compound & space group & system & measured & theory & remark & result \\
\hline
MnBiO3 & Pm-3m & - & MnBiO3 (C2/c): net moment 0.78 μB/atom (at 5 K) & HISS & - & magnetic moment per atom 0.80 Bohr magnetons per atom \\
α-NbO₂ & I4₁/a, no. 88 & (001) plane strained biaxially by +0.5% & - & PBEsol & - & calculated minimum direct energy gap 0.515 eV \\
Ba1 Mn1 Ni1 P2 & I4̄m2, no. 119 & +3% [001]/[100] shear strain & - & HSE06 & - & N(E) within ~0.2 eV of EF 0.247 states/eV per atom \\
Mo1 S4 Se2 Ti2 & Cm, no. 8 & - & - & rev-vdW-DF2 & - & volume 19.0 Å³ per atom \\
Co4 Ir2 Mo1 Ta1 & Cmmm, no. 65 & ε_[001] = +1.5%, uniaxial & - & PET-OMat-S (machine-learned potential) & - & energy difference ΔE with respect to the unstrained lattice 2.231 meV per atom; uniaxial stress σ (positive in tension) 3.697 GPa \\
Cd5Sn3 & P4/mmm & - & - & PBEsol & without LO-TO splitting & highest optical phonon frequency at Γ 114 cm⁻¹ \\
RbVBr6 & F-43m & on the lattice of CsVBr6 & - & HSE06 & - & onset of the high-absorption region (α ≥ 10/μm) 1.907 eV; 589 nm reflectivity 30.05 %; 589 nm refractive index 2.574; extinction coefficient at 589 nm 1.395; 193 nm refractive index 0.665; extinction coefficient at 193 nm 0.824 \\
C₁₀H₁₅N₃S₈ & P1, no. 1 & - & - & DD-RSH-CAM & - & calculated minimum direct energy gap 4.043 eV \\
C₅H₁₄ClN₃ & P2₁/c, no. 14 & at a pressure of 4 GPa & - & vdW-DF3-opt2 & - & calculated minimum direct energy gap 4.286 eV \\
Al1 Cu1 Ga1 Y1 & Cmc2₁, no. 36 & - & - & PET-OMat-S (machine-learned potential) & - & compression modulus 83 GPa \\
Cd1 P2 Sn1 & Amm2, no. 38 & - & - & HSE06 & - & N(E) within ~0.4 eV of EF 0.065 states/eV per atom \\
Pt2 S8 Sn1 Ti1 & C2/m, no. 12 & - & - & r2SCAN & - & unit-cell parameter a 11.85 Å; cell length b 7.137 Å; unit-cell edge length c 7.171 Å; volumetric mass density 5.342 g cm⁻³; average nearest-neighbor distance ⟨dNN⟩ 2.417 Å; angle between the a and c axes of the conventional cell 123.5 degrees \\
n = 3 Ruddlesden–Popper Sr₄Ti₃O₁₀ & - & at a pressure of 3 GPa & - & PBEsol & - & volume 12.3 Å³ per atom \\
Mo1 Nb2 O8 & Cmm2, no. 35 & at a pressure of 7.5 GPa & - & HSE06 & - & calculated band-gap energy 2.52 eV \\
Sr2Ni4Si3 & I-4m2 & - & - & PBEsol & doubtful & N(E) within ~0.2 eV of EF 0.805 states/eV per atom \\
In2 K2 O2 S1 Te1 & Pmm2, no. 25 & - & - & r2SCAN & - & volumetric mass density 3.883 g cm⁻³; average nearest-neighbor distance ⟨dNN⟩ 2.376 Å; unit-cell parameter a 3.626 Å; cell length b 4.266 Å; unit-cell edge length c 13.81 Å; mean In-site bond distance (CN = 2) 2.123 Å \\
Cu6MgGe & Cmmm & Cmmm order & - & MS-B86bl & doubtful: it includes the strain energy of another functional's geometry & total energy with respect to the P4/mmm-ordered phase 7.437 meV per atom \\
NaCaLuF6 & P3 & - & - & PBE0-1/3 & - & calculated band-gap energy 11.55 eV \\
F6 K2 U1 & P6̄2m, no. 189 & - & - & r2SCAN & - & E_form -3.67 eV/atom \\
Al4 Cr1 Fe5 & P4/mmm, no. 123 & - & - & r2SCAN & doubtful: the cell isn't fully relaxed & N(E) within ~0.2 eV of EF 0.700 states/eV per atom; spin polarization near the Fermi level 0.74 %; largest local magnetic moment (spin contribution) 2.442 μ_B; orbital magnetic moment of the most magnetic element 0.033 μ_B \\
C₃H₅N₃O₈ & Cmc2₁, no. 36 & - & - & HSE06+D3(BJ) & - & calculated band-gap energy 5.60 eV \\
Se5 Ta1 & Cmcm, no. 63 & (100) plane strained biaxially by +1%, remaining dimensions unchanged & - & r2SCAN+D3(BJ) & - & N(E) within ~0.4 eV of EF 0.330 states/eV per atom; energy difference ΔE with respect to the unstrained lattice 1.114 meV per atom; mean biaxial stress (tension positive) 0.681 GPa \\
Sr2LaRuO6 & P4/mmm & on the lattice of Sr2ScRuO6 & - & r2SCAN & - & N(E) within ~0.2 eV of EF 0.653 states/eV per atom \\
Cu1 Sb1 Se1 Te1 & R3̄m, no. 166 & - & - & LDA & doubtful: the gap is so narrow that the bands may be inverted & mh* (harmonic average over directions) 0.416 m0 \\
NbCo8 & I4/mmm & on the lattice of MnCo8 & - & r2SCAN & - & N(E) within ~0.2 eV of EF 0.952 states/eV per atom; spin polarization near the Fermi level -65.64 %; largest local magnetic moment (spin contribution) 1.625 μ_B \\
C₃H₁₂GaN & R3m, no. 160 & at a pressure of 6 GPa & C3H12GaN (R3m) at ambient pressure: volume 9.78 Å³/atom (150 K, diffraction) & PET-MAD-S 1.6+D3(BJ) (machine-learned potential) & - & volume 7.1 Å³ per atom \\
Mo2 Ru5 Ti3 & P4/mmm, no. 123 & - & - & MACE-MPA-0 (machine-learned potential) & - & compression modulus 253 GPa \\
double perovskite Ba₂LuRuO₆ & - & - & - & PBEsol+SOC & - & magnetic moment per atom 0.29 Bohr magnetons per atom \\
Ge3C2 & I-4m2 & on the lattice of Si3C2 & - & PBEsol & - & average nearest-neighbor distance ⟨dNN⟩ 1.896 Å; average first-shell bond length around the Ge site 2.128 Å \\
Co2 Ni2 Ru1 Si10 & R3m, no. 160 & (0001) plane strained biaxially by -3.6%, remaining dimensions unchanged & - & r2SCAN & - & average nearest-neighbor distance ⟨dNN⟩ 2.246 Å; shortest Ni–X distance (X in the first shell) 2.237 Å; first-shell Ni bond distance (max.) 2.358 Å \\
Au1 Ba4 Pt2 Zn1 & P6̄m2, no. 187 & - & - & optB88-vdW & - & calculated band-gap energy 0.00 eV \\
Ca1 Pd2 Sn2 Y1 & P3̄m1, no. 164 & - & - & rev-vdW-DF2 & - & N(E) within ~0.2 eV of EF 0.473 states/eV per atom \\